Simulation summary

Au2Cu [Cmcm], +2% biaxial strain in the (001) plane, other dimensions held | r2SCAN meta-GGA | density of states within about 0.2 eV of the Fermi level: 0.272 states/eV per atom | energy relative to the unstrained cell: 11.10 meV/atom | mean in-plane stress, positive in tension: 5.563 GPa
AsS2 [C2/m], -1% uniaxial strain along [010] | evGW0@PBEsol | computed smallest direct gap: 1.863 eV
chalcopyrite MgSiN2 [I-42d, no. 122], ε_biax = -1.2% in the (001) plane | HSE06@PBE | computed smallest direct gap: 5.021 eV; vs experiment: MgSiN2 (Pna21): smallest direct gap 6.35 eV (film, optical transmittance)
Au3Sn [Pmmn] | rSCAN | density of states within about 0.2 eV of the Fermi level: 0.235 states/eV per atom
SnPb2S2Te [P3m1, no. 156] | TASK (remark: doubtful) | hole mass (harmonic mean over directions): 0.148 m_e
Mg3BeS4 [P-43m, no. 215] | r2SCAN meta-GGA | formation energy: -1.49 eV per atom
BaRhSO6 [P312] | PBEsol+DMFT | largest lasting moment of a d shell in the paramagnet: 0.779 μB | largest instantaneous moment of a d shell: 1.402 μB
C4H6I2N2Zn [Cmcm, no. 63] | sX-LDA | computed band gap: 4.63 eV
ZnPt6Nb [P4/mmm, no. 123] | SevenNet-0 (machine-learned potential) | lowest optical phonon at the zone centre (negative if imaginary): 62.63 cm⁻¹
UKF6 [R-3, no. 148] | HSE06 hybrid DFT | volume: 17.8 Å³ per atom
In2GaPBi2 [I-4m2], on the lattice of In2GaPSb2 | DFT (PBEsol) | bulk modulus: 61 GPa
Ir3PtGe2 [P-6m2, no. 187] | PET-OMat-S (machine-learned potential) | elastic constant C11: 277.6 GPa | elastic constant C12: 327.9 GPa | elastic constant C13: 146.5 GPa | elastic constant C33: 325.4 GPa | elastic constant C44: 61.84 GPa
C6H6IP [P21/m] | SCAN (remark: doubtful: it includes the strain energy of another functional's geometry) | formation energy: 0.00 eV per atom
rhombohedral Bi2Te3, [0001] axis strained by +2.4%, remaining dimensions unchanged | HSE06+D3 | computed band gap: 0.99 eV; vs experiment: unstrained Bi2Te3 (tetradymite-type, R-3m): band gap 0.13 eV (300 K)
Al2GeS [I-42d, no. 122] | optB88-vdW | electron effective mass: 0.34 electron masses
In4Ni2LuY [Amm2, no. 38] | PBEsol+DMFT | computed band gap: 0.00 eV
Bi2CoLa4 [I4/mmm, no. 139] | SevenNet-l3i5 (machine-learned potential) (remark: without LO-TO splitting) | highest zone-center phonon: 140 cm⁻¹
Al6Zr [C2/m, no. 12], lattice fixed to that of TiAl6 | PET-OMAD-S (machine-learned potential) | shear modulus (Hill average): 17.88 GPa | Young's modulus (Hill average): 50.74 GPa | Poisson's ratio (Hill average): 0.419 | longitudinal speed of sound in a polycrystal: 5.875 km/s | transverse speed of sound in a polycrystal: 2.192 km/s | elastic Debye temperature: 293.1 K
WMo2S2Se2Te2 [P3m1] | r²SCAN+rVV10 | formation energy: -0.62 eV per atom
NaKRbSb [P63mc, no. 186] | vdW-DF2 (remark: doubtful: it includes the strain energy of another functional's geometry) | formation energy: -0.52 eV per atom
C3H7PO2 [P-1], at 4 GPa | HSE06+D3 | computed smallest direct gap: 5.247 eV | hole mass (harmonic mean over directions): 1.704 m_e
cubic Mg2Ge, [001] axis strained by +2%, remaining dimensions unchanged | MN12-SX | computed smallest direct gap: 1.015 eV | median energy of the optical transitions: 2.639 eV; vs experiment: unstrained Mg2Ge (fluorite, Fm-3m): smallest direct gap 1.6 eV (Γ15 to Γ1 transition, from optical spectra)
ZrHfC2 [P-3m1, no. 164] | MACE-MPA-0 (machine-learned potential) | volume: 12.9 Å³ per atom
AlB2N3 [P-3m1, no. 164] | rev-vdW-DF2 | formation energy: -0.59 eV per atom